{"formula": "Cd3Ir2Ag", "sg": "P4/mmm", "xc": "revTPSS", "calculated band-gap energy [eV]": 0.00}
{"formula": "SnSiC", "sg": "P-3m1", "xc": "SevenNet-0 (machine-learned potential)", "lowest optical-branch frequency at the BZ center (negative for an imaginary mode) [cm⁻¹]": 55.66}
{"formula": "MgInAlO4", "sg": "R3m", "case": "uniaxial strain ∥ [0001]: +2%", "xc": "DFT-PBEsol", "remark": "without LO-TO splitting", "ω_max(Γ) [cm⁻¹]": 676}
{"formula": "ordered BaMg0.5Cd0.5Ga3", "sg": "C222", "xc": "hybrid DFT (HSE06)", "calculated band-gap energy [eV]": 0.00}
{"formula": "SrMn2Bi2", "sg": "I4/mmm", "case": "pressure: 0.5 GPa", "xc": "hybrid DFT (HSE06)", "calculated band-gap energy [eV]": 0.54}
{"formula": "Y2Cu3Zn", "sg": "R-3m", "xc": "N12", "formation enthalpy [eV per atom]": -0.16}
{"formula": "CoSn2I6", "sg": "C2/m", "xc": "rVV10", "cell volume per atom [Å³/atom]": 38.4}
{"formula": "PdPbF6", "sg": "R-3", "xc": "PET-MAD-S 1.6+D3(BJ) (machine-learned potential)", "cell volume per atom [Å³/atom]": 15.0}
{"formula": "HfSeTe", "sg": "P3m1", "case": "pressure: 3 GPa", "xc": "r2SCAN+D3(BJ)", "lowest optical-branch frequency at the BZ center (negative for an imaginary mode) [cm⁻¹]": 24.45}
{"formula": "CoNiAgIr", "sg": "Pmm2", "xc": "optB88-vdW", "electronic DOS in a window of about ±0.2 eV centered on the Fermi energy [states/eV per atom]": 1.426, "average vF [10⁵ m/s]": 2.050, "spin polarization near the Fermi level [%]": -42.08, "largest on-site spin moment [Bohr magnetons]": 1.619}
{"formula": "TaMo2Mn", "sg": "Immm", "xc": "HISS", "electronic DOS in a window of about ±0.2 eV centered on the Fermi energy [states/eV per atom]": 0.392, "average vF [10⁵ m/s]": 7.551}
{"formula": "V2AgCu", "sg": "P4mm", "xc": "AM05", "electronic DOS in a window of about ±0.2 eV centered on the Fermi energy [states/eV per atom]": 1.060, "average vF [10⁵ m/s]": 2.685}
{"formula": "Ba3Sc2S6", "sg": "I4/mmm", "xc": "PET-OMat-S (machine-learned potential)", "cell volume per atom [Å³/atom]": 28.2}
{"formula": "ScGe2BiSe5", "sg": "P3m1", "xc": "rVV10", "electronic DOS in a window of about ±0.2 eV centered on the Fermi energy [states/eV per atom]": 0.253, "GH [GPa]": 16.68, "Young's modulus (Voigt–Reuss–Hill average) [GPa]": 42.80, "C11 [GPa]": 68.06, "C12 [GPa]": 27.21, "C13 [GPa]": 19.97}
{"formula": "La2PdCuZn4", "sg": "Amm2", "xc": "DFT (r2SCAN)", "electron-phonon coupling constant λ": 0.446, "mean free path of electrons at room temperature [nm]": 4.868}
{"formula": "AlZn", "sg": "Cm", "xc": "hybrid DFT (HSE06)", "electronic DOS in a window of about ±0.2 eV centered on the Fermi energy [states/eV per atom]": 0.272}
{"formula": "AuSbO4", "sg": "I-4", "xc": "hybrid DFT (HSE06)", "calculated band-gap energy [eV]": 3.38}
{"formula": "Ta2NbOs3Rh6", "sg": "C2/m", "xc": "DFT (r2SCAN)", "electronic DOS in a window of about ±0.4 eV centered on the Fermi energy [states/eV per atom]": 0.656, "Γ-point frequency of the computational cell's topmost phonon branch [cm⁻¹]": 239.0, "mixing energy relative to TaOsRh2 and NbOsRh2 in the P4/mmm structure [meV/atom]": -0.077}
{"formula": "Sn2ZrSiO6", "sg": "R3", "xc": "r2SCAN+rVV10", "calculated direct band gap [eV]": 3.200}
{"formula": "AgInTe2", "sg": "P-4m2", "xc": "hybrid DFT (HSE06)", "calculated direct band gap [eV]": 0.660, "experiment": "AgInTe2 (I-42d): smallest direct gap 1.12 eV (300 K, absorption)"}
{"formula": "ordered Mg0.4Zn0.6O", "sg": "I-4m2", "case": "biaxially strained by -1% in the (001) plane", "xc": "PET-OMat-S+D3(BJ) (machine-learned potential)", "cell volume per atom [Å³/atom]": 12.0}
{"formula": "hcp Hf", "case": "biaxially strained by +1% in the (10-10) plane", "xc": "HSEsol", "electronic DOS in a window of about ±0.2 eV centered on the Fermi energy [states/eV per atom]": 0.498, "average vF [10⁵ m/s]": 5.400, "strain energy per atom [meV/atom]": 2.558, "average in-plane stress (tensile positive) [GPa]": 2.040}
{"formula": "In2O3", "sg": "C2/m", "case": "ε = +3% along [100], all other strain components zero", "xc": "hybrid DFT (HSE06)", "calculated direct band gap [eV]": 2.117, "strain energy per atom [meV/atom]": 6.127, "σ (uniaxial, tension positive) [GPa]": 4.596, "experiment": "unstrained In2O3 (cubic bixbyite, Ia-3): band gap 2.7 eV (single crystal, photoemission)"}
{"formula": "Cs2KInBr2Cl2", "sg": "P2/m", "xc": "revTPSS", "remark": "doubtful: it includes the strain energy of another functional's geometry", "formation enthalpy [eV per atom]": -1.61}
{"formula": "Ta2Ru", "sg": "P-3m1", "xc": "DFT (r2SCAN)", "c-axis resistivity–mean free path product [10⁻¹⁶ Ω m²]": 13.14, "energy difference ΔE with respect to the I4/mmm phase [meV/atom]": -1.93}
{"formula": "NaSrLaBr6", "sg": "P3", "xc": "hybrid DFT (HSE06)", "formation enthalpy [eV per atom]": -2.19}
{"formula": "AgGaSn2", "sg": "P4/mmm", "xc": "PET-MAD-S 1.6 (machine-learned potential)", "C44 [GPa]": 13.64, "ν_VRH": 0.410, "polycrystalline longitudinal elastic wave velocity vl [km/s]": 2.897, "transverse sound velocity vt of the polycrystalline aggregate [km/s]": 1.131, "Debye characteristic temperature from elastic data [K]": 135.8}
{"formula": "ordered Mg0.25Cd0.75S0.75Se0.25", "sg": "P3m1", "xc": "HSE03", "calculated direct band gap [eV]": 1.816}
{"formula": "MgTaNi2", "sg": "Fm-3m", "case": "at the lattice parameters of MgTaRu2", "xc": "WC", "electronic DOS in a window of about ±0.2 eV centered on the Fermi energy [states/eV per atom]": 0.930, "average vF [10⁵ m/s]": 3.103, "largest on-site spin moment [Bohr magnetons]": 0.000}
{"formula": "ordered Rb0.5K1.5NaAs", "sg": "P3m1", "case": "uniaxial strain ∥ [11-20]: -1%", "xc": "N12-SX", "calculated direct band gap [eV]": 0.664, "strain energy per atom [meV/atom]": 0.379, "σ (uniaxial, tension positive) [GPa]": -0.319}
{"formula": "TiVMoSnS8", "sg": "P2/m", "xc": "mTASK", "net magnetic moment μ [μB per atom]": 0.25}
{"formula": "LaIrGaN", "sg": "P4/nmm", "case": "at the lattice parameters of LaPtGaN", "xc": "hybrid DFT (HSE06)", "calculated band-gap energy [eV]": 0.00}